First-principles data

PBEsol run on ZrHfSiO6 [P2], at 1 GPa finished: volume = 20.5 Å³ per atom
PBE+D3(BJ) run on AsSbSeTe₂ [R3m] (remark: doubtful: the gap is so narrow that the bands may be inverted) finished: hole mass (harmonic mean over directions) = 0.122 m_e
PBEsol run on Al₂S₃ [Cc] finished: formation energy = -1.06 eV per atom; vs experiment: Al2S3 (P61): formation enthalpy -172.9 kcal/mol (298 K, combustion microbomb calorimetry)
vdW-DF2 run on TiMo₃Se₄Te₄ [P3m1], -2% (0001) biaxial strain finished: density of states within about 0.4 eV of the Fermi level = 0.320 states/eV per atom
PW91 run on Sn4SiGe3 [Cm] finished: density of states within about 0.2 eV of the Fermi level = 0.110 states/eV per atom
PBEsol run on GaAl2Sb3 [I-4m2] (remark: without LO-TO splitting) finished: highest zone-center phonon = 334 cm⁻¹
MS2 run on Cu₆ZnGe [P6̄m2], uniaxial [0001] strain of +2% finished: density of states within about 0.2 eV of the Fermi level = 0.295 states/eV per atom
GFN1-xTB (tight binding) run on InGa₂PAs₂ [P3m1], uniaxial [112̄0] strain of +2% finished: volume = 24.2 Å³ per atom
PBEsol run on YLuO₃ [P3̄m1] finished: formation energy = -3.70 eV per atom
PET-OMat-S (machine-learned potential) run on Sc₂YN₃ [P3̄m1] finished: shear modulus (Hill average) = 134.0 GPa, Young's modulus (Hill average) = 321.0 GPa, elastic constant C11 = 355.9 GPa, elastic constant C12 = 92.86 GPa, elastic constant C13 = 80.66 GPa, elastic constant C33 = 373.5 GPa
LDA run on InVP₂Br₂ [P6̄m2], -0.5% (0001) biaxial strain finished: volume = 21.6 Å³ per atom
MACE-MPA-0 (machine-learned potential) run on rock-salt YSb [Fm-3m] (remark: without LO-TO splitting) finished: highest zone-center phonon = 145 cm⁻¹
PBEsol run on Pt3NiCu8 [Pmmm], +0.75% uniaxial strain along [100] finished: longest distance from Cu to its first shell of neighbours = 2.608 Å, mean transverse strain = -0.306 %
HSE06@PBE run on PbBr₂ [Pnma], +2% strain along the [100] axis, no transverse cell relaxation finished: calculated band gap = 3.32 eV
rVV10 run on GeSb₂S₂Te₂ [R3m], (0001) biaxial strain, ε_∥ = +3%, ε_⊥ = 0 finished: hole mass (harmonic mean over directions) = 0.413 m_e, energy relative to the unstrained cell = 15.92 meV/atom, mean in-plane stress, positive in tension = 2.812 GPa
r2SCANh run on ordered Mg₀.₅Cd₀.₅Te [I4̄2d] finished: calculated band gap = 2.69 eV
r2SCAN run on hexagonal diamond Si [P6₃/mmc], uniaxial [0001] strain of +0.8% (remark: without LO-TO splitting) finished: highest zone-center phonon = 512 cm⁻¹; vs experiment: unstrained Si (4-layer polytype, P63/mmc): highest zone-centre phonon 516 cm⁻¹ (powder, Raman at room temperature)
r2SCAN run on TiTaNbN₃ [Imm2], uniaxial [010] strain of +0.5% finished: longest distance from Ti to its first shell of neighbours = 2.190 Å, mean transverse strain = -0.109 %
PBEsol run on Si₂CGe [I4̄2d], +2% (001) biaxial strain (remark: without LO-TO splitting) finished: highest zone-center phonon = 685 cm⁻¹
r2SCAN run on Ti₂FeSeS₂ [C2] (remark: doubtful: it includes the strain energy of another functional's geometry) finished: formation energy = -1.02 eV per atom
PBE run on Sn₂Si₂Ge₃C [Cm], -1.5% (100) biaxial strain finished: density of states within about 0.2 eV of the Fermi level = 0.199 states/eV per atom, energy relative to the unstrained cell = 4.595 meV/atom, mean in-plane stress, positive in tension = -2.269 GPa
PBEsol run on Si4C3Ge [Cm], -4.5% uniaxial strain along [100], other dimensions held finished: mean distance to the nearest neighbour = 1.925 Å, shortest distance from Si to its first shell of neighbours = 1.856 Å, longest distance from Si to its first shell of neighbours = 2.078 Å
SCAN run on AuIn₂ [Fm3̄m] finished: calculated band gap = 0.00 eV; vs experiment: band gap 0 eV (a metal, no gap)
r2SCAN+rVV10 run on TiSSe [R3m] finished: calculated band gap = 0.21 eV